Calculated properties

Within LDA, a sheet of C (-1.5% biaxial strain in its plane) is found to have a computed E<sub>gap</sub> of 0.0 eV. Within HSE06, HfCu<sub>3</sub>O<sub>4</sub> in P2/m, #10 (under 1.5 GPa) is found to have a computed E<sub>gap</sub> of 1.9 eV. Within LAK, Hf<sub>4</sub>CN<sub>3</sub> in I4/mmm, #139 (under 4 GPa) is found to have a computed E<sub>gap</sub> of 0.0 eV. Within PBE, HfSiC<sub>2</sub> in R3m, #160 (uniaxial strain ε = +0.5% along [1-100]) is found to have a computed E<sub>gap</sub> of 1.2 eV. Within TPSS, Ca<sub>2</sub>TiPbO<sub>6</sub> in P4/mmm, #123 is found to have a computed E<sub>gap</sub> of 0.6 eV. wurtzite SiGe in P63mc (+0.8% biaxial strain in the (10-10) plane) was studied in PBEsol, where its computed E<sub>gap</sub> equals 0.3 eV. In experiments on Si0.5Ge0.5 (alloy, amorphous), the optical gap is 1.43 eV (film, hydrogenated a-Si,Ge:H, about 50 at.% Ge, magnetron sputtered, Tauc plot). KMgSb in P4/nmm, #129 (ε<sub>biax</sub> = -4.5% in the (110) plane) was studied in LDA, where its computed E<sub>gap</sub> equals 1.1 eV. Within HSE06@PBE, In<sub>5</sub>Ga<sub>3</sub>O<sub>12</sub> in P1, #1 is found to have a computed E<sub>gap</sub> of 2.6 eV. A two-dimensional (2D) nanosheet of BO<sub>2</sub>N (in-plane uniaxial ε = -0.5%, ⊥ shortest lattice translation) was studied in PBE0@PBE, where its computed E<sub>gap</sub> equals 3.2 eV. Ruddlesden-Popper barium orthoplumbate (under 5 GPa) was studied in PBE, where its computed E<sub>gap</sub> equals 1.4 eV. Experiment gives Ba2PbO4 (I4/mmm) an optical gap of 1.45 eV (from a Tauc plot, at an unstated temperature, by diffuse reflectance, on a powder). ScGaN<sub>2</sub> in P4/mmm, #123 (lattice parameters set to ScAlN<sub>2</sub> values) was studied in revPBE, where its computed E<sub>gap</sub> equals 0.0 eV. CuInSn<sub>2</sub>O<sub>6</sub> in Pmm2, #25 (uniaxial strain ε = -2.4% along [001]) was studied in HSE03, where its computed E<sub>gap</sub> equals 0.0 eV. silicon was studied in PBE0@PBE, where its computed E<sub>gap</sub> equals 1.7 eV. Experimentally, it has a band gap of 1.09 eV (cubic, 300 K). tin monoxide in Cmc2<sub>1</sub>, #36 (under 0.5 GPa) was studied in HSE06@PBE, where its computed E<sub>gap</sub> equals 1.9 eV. When SnO (P4/nmm) at ambient pressure is measured, the band gap is 0.7 eV (indirect, approximate). Within PBEsol, SnPbGe<sub>2</sub> in P-4m2, #115 (ε<sub>biax</sub> = -1.5% in the (110) plane) is found to have a computed E<sub>gap</sub> of 0.0 eV. Within HSE06, Cs2TiCl3Br3 in R3m is found to have a computed E<sub>gap</sub> of 2.8 eV.